First-principles data

[HSE06] (001)-oriented perovskite barium zirconium sulfide surface, 10.5 Å thick film (remark: doubtful: a label or description may not fit the structure that was computed): electron affinity = 4.50 eV
[r²SCAN+D3(BJ)-ATM] N3Sc2Y, (110) slab, around 9 Å thick, {100} surface in the parent cubic setting, substitutional Ga on the outermost Y sites: electron affinity = 3.62 eV
[r²SCAN+rVV10] alpha-tin monoxide, freestanding sheet, 1-layer-thick film: electron affinity = 2.44 eV [observed: SnO (P4/nmm): electron affinity = 3.8 eV (printed film about 4 nm thick, UPS)]
[PBE] zinc-blende ZnSe [F-43m], (110) surface, 5.9 Å film: electron affinity = 3.65 eV [observed: electron affinity = 4.12 eV ((110) face, photoemission ionisation energy minus band gap)]
[PBEsol] (010)-oriented orthorhombic GeO4Si surface [Cmmm], 6.1 Å thick film: electron affinity = 5.59 eV
[PBE] BiSbTe3, freestanding sheet: electron affinity = 4.47 eV
[PBEsol] titanium nitride iodide, freestanding sheet: electron affinity = 5.28 eV
[r²SCAN+D3(BJ)] monoclinic S8Sn3Zr [P2/m], freestanding sheet, thickness of 2 layers: electron affinity = 5.86 eV
[WC] (100)-oriented tetragonal GeSi5 surface [I-4m2], hydrogen-terminated film, 3.9 Å thick: electron affinity = 3.02 eV
[HSEsol] (0001)-oriented trigonal tin dioxide surface [P3221], 10.4 Å thick film: electron affinity = 5.31 eV [observed: SnO2 (P42/mnm): electron affinity = 5 eV]
[PBE] stishovite (silica), (110) facet, 8.9 Å thick film: electron affinity = 4.13 eV [observed: SiO2 (amorphous): electron affinity = 0.9 eV (298 K)]
[PBE+D3(BJ)] monoclinic GaIn3Se3Te [Cm], freestanding sheet, thickness of 2 layers (remark: doubtful): electron affinity = 4.66 eV
[r²SCAN] indium phosphide, (110) slab, with a thickness of about 8 Å: electron affinity = 3.94 eV
[HSE06@PBE] (010)-oriented monoclinic BaS2Sn surface [P21/c], 18.1 Å thick film: electron affinity = 1.78 eV
[PBEsol] (11-20)-oriented trigonal CGeSn2 surface [P3m1], 3.9 Å thick film: electron affinity = 4.18 eV
[LDA] CdCl2-type NiCl2 [R-3m], sheet, 3 layers: electron affinity = 5.72 eV
[PBEsol] (10-10)-oriented hexagonal Br3RbZn surface [P63/mmc], 12.7 Å thick film: electron affinity = 2.45 eV
[LDA] (11-20)-oriented trigonal HgN2Sn surface [P3m1], 7.1 Å thick film: electron affinity = 5.56 eV
[revPBE] (010)-oriented baddeleyite-type hafnium oxide surface, 10.3 Å thick film: electron affinity = 1.67 eV [observed: HfO2 (phase not stated): electron affinity = 2.5 eV]
[HSE06] MoSTe, freestanding sheet (remark: doubtful): electron affinity = 4.76 eV
[PBE0@PBE] (001)-oriented rock-salt aluminum nitride surface, 4.0 Å thick film: electron affinity = 1.33 eV [observed: AlN (phase not stated): electron affinity = 1.9 eV (clean surface, approximate)]
[PBEsol] (100)-oriented orthorhombic Cd2MgS3 surface [Pmn21], 8.2 Å thick film: electron affinity = 4.05 eV
[HSE06@PBE] indium antimonide, (110) slab, thickness ~9 Å, As replacing the outermost Sb atoms: electron affinity = 4.05 eV
[r²SCAN+rVV10] SnSb2Te4 [R-3m], sheet, 1 layer: electron affinity = 4.31 eV